Q: What does PET-OMAD-S (machine-learned potential) give for trigonal MgZn$_2$O$_3$ in P3m1, no. 156?
A: The average volume per atom is 12 Å³ per atom.

Task: estimate the PBE+D3 result for the (10-10) surface plane of rhombohedral GaAl in R-3m, no. 166 (8.4 Å thin film) (remark: doubtful: it includes the strain energy of another functional's geometry).
Answer: surface energy γ 0.8 J/m²

Q: What does LDA give for a two-dimensional crystal of monoclinic WMoS$_3$Se in Pm, no. 6 (1-layer slab)?
A: The calculated E$_g$^dir is 1.698 eV.

Task: estimate the PBE+D3(BJ) result for a sheet of Bi4O4Cl3Br in Amm2 (1 layer).
Answer: E$_{vac}$ − E$_{VBM}$ 7.4 eV

Task: estimate the PBEsol result for Zr4Co4Bi3Sb in P-43m.
Answer: crystallographic density D$_x$ 9.821 g/cc, mean nearest-neighbor separation 2.634 Å, cell length a 6.110 Å, average bond length from Bi to its 4 closest atoms 2.658 Å and average bond length from Sb to its 4 closest atoms 2.610 Å

Q: What does LDA (VWN) give for the (111) surface of δ′-LiAl3 in Pm-3m (4.6 Å film) (remark: doubtful: it includes the strain energy of another functional's geometry)?
A: The surface energy γ is 0.9 J/m².

Task: estimate the PBEsol result for the (11-20) surface plane of rhombohedral AgBiAsI in R3m, no. 160 (8.3 Å thin film) (remark: doubtful: it includes the strain energy of another functional's geometry).
Answer: surface energy γ 0.3 J/m²

Q: What does TPSS give for an O-on-S substitution in tetragonal ZrSiS in P4/nmm, no. 129 (sublattice concentration 1/8) (remark: doubtful: it includes the strain energy of another functional's geometry)?
A: The substitutional energy is -0.9 eV.

Q: What does WC give for a Ti-on-Ga substitution (site 3 of 3) in trigonal Ga$_3$Al$_3$P$_2$As$_4$ in P3m1, no. 156 (sublattice concentration 1/9)?
A: The maximum atom-resolved spin moment is 0.603 μB.

Q: What does PBEsol give for the (0001) surface plane of corundum-type Ti$_2$O$_3$ (4.6 Å thin film)?
A: The surface energy γ is 1.3 J/m².

Task: estimate the LDA result for the (010) surface plane of orthorhombic TiPtSi$_2$ in Pmc2$_1$, no. 26 (14.0 Å thin film).
Answer: density of states within about 0.2 eV of the Fermi energy 0.632 states/eV per atom

Task: estimate the PBE result for the (100) surface plane of orthorhombic Ga$_5$P$_2$As$_2$Sb in Imm2, no. 44 (4.0 Å thin film).
Answer: E$_{vac}$ − E$_{VBM}$ 4.7 eV

Q: What does r2SCAN give for monoclinic B$_3$Al$_2$As$_5$ in C2, no. 5?
A: The calculated bandgap is 1.2 eV.

Q: What does optB86b-vdW give for the (11-20) surface plane of rhombohedral TiCrC$_2$ in R-3m, no. 166 (5.9 Å thin film) (remark: doubtful)?
A: The density of states within about 0.2 eV of the Fermi energy is 0.586 states/eV per atom.

Task: estimate the PBEsol result for the (010) surface of FeCoNi in Imm2 (5.3 Å film).
Answer: density of states within about 0.2 eV of the Fermi energy 1.207 states/eV per atom, electron spin polarization in an energy window around E$_F$ -71.73 % and maximum atom-resolved spin moment 2.851 μB

Task: estimate the LDA (VWN) result for S phase (MgCuAl$_2$).
Answer: density of states within about 0.2 eV of the Fermi energy 0.272 states/eV per atom

Task: estimate the rigid-ion Morse (force field) result for orthorhombic SnGeSi$_4$O$_{12}$ in C222, no. 21.
Answer: maximum zone-centre vibrational frequency of the computational cell 1091 cm^-1

Q: What does PBE give for the (11-20) surface plane of rhombohedral GeSe (3.9 Å thin film)?
A: The E$_{vac}$ − E$_{VBM}$ is 4.9 eV.
As measured, GeSe (orthorhombic layered, Pnma) has an ionisation energy of 5.48 eV (XPS).

Task: estimate the HSE06 result for a two-dimensional crystal of MnP$_2$SnS$_6$.
Answer: CBM depth below vacuum 3.7 eV

Task: estimate the PBE+D3(BJ) result for monoclinic NbWS$_2$Se$_2$ in Cm, no. 8.
Answer: average interlayer spacing 6.024 Å

Q: What does GFN1-xTB (tight binding) give for a Sc-on-Mo substitution in hexagonal TiMoS$_4$ in P-6m2, no. 187 (sublattice concentration 1/4) (remark: doubtful: it relaxed to a cell whose proportions differ from the given one's by over 8%)?
A: The density of states within about 0.4 eV of the Fermi energy is 0.726 states/eV per atom.

Task: estimate the PBEsol result for the (0001) surface plane of hexagonal close-packed Zn (20.9 Å thin film).
Answer: mean nearest-neighbor separation 2.635 Å, slab thickness between the outermost nuclei 18.75 Å and shortest interatomic distance 2.635 Å

Q: What does rev-vdW-DF2 give for the (010) surface plane of monoclinic LiSbSe$_2$ in P2$_1$/m, no. 11 (8.6 Å thin film)?
A: The CBM depth below vacuum is 4.8 eV.

Task: estimate the PBE result for trigonal MgZn$_3$O$_4$ in P3m1, no. 156.
Answer: calculated E$_g$^dir 1.196 eV
Experimentally, Mg0.25Zn0.75O (alloy, wurtzite, P63mc) has a band gap of 3.8 eV (film, 300 K, optical absorption).

Task: estimate the SevenNet-l3i5 (machine-learned potential) result for the (100) surface of WGeSi in I4mm (4.9 Å film).
Answer: surface energy γ 2.1 J/m²

Q: What does PBE give for the (11-20) surface plane of rhombohedral In$_2$Ga$_2$AlSb$_5$ in R3m, no. 160 (4.5 Å thin film)?
A: The surface energy γ is 0.3 J/m².

Task: estimate the PBE result for the (110) surface of ZrSnS4 in Imma (5.1 Å film).
Answer: E$_{vac}$ − E$_{VBM}$ 6.0 eV

Task: estimate the PBE result for the (100) surface of InGaTe5 in I-4 (11.9 Å film).
Answer: calculated bandgap 1.0 eV

Task: estimate the rVV10 result for a two-dimensional crystal of monoclinic MnFeCl$_4$ in C2/m, no. 12 (1-layer slab).
Answer: mean nearest-neighbor separation 2.510 Å, geometric thickness (center to center of the outermost atoms) 2.817 Å, cell length a 3.613 Å and lattice parameter b 6.328 Å

Q: What does PBE give for the (100) surface plane of monoclinic ZnSnO$_3$ in C2/m, no. 12 (12.6 Å thin film)?
A: The CBM depth below vacuum is 5.5 eV.

Q: What does PBE give for a B-on-Si substitution (next to 1 Ge and 3 Si) in triclinic SiGe in P-1, no. 2 (sublattice concentration 1/16) (remark: doubtful: it includes the strain energy of another functional's geometry)?
A: The substitutional energy is 0.7 eV.

Task: estimate the r2SCAN result for rock-salt NaCl.
Answer: calculated largest spacing between adjacent energy levels near the Fermi level 6.044 eV and calculated ε(lowest unoccupied) − ε(highest occupied) 6.044 eV
Experimentally, it has a band gap of 8.9 eV.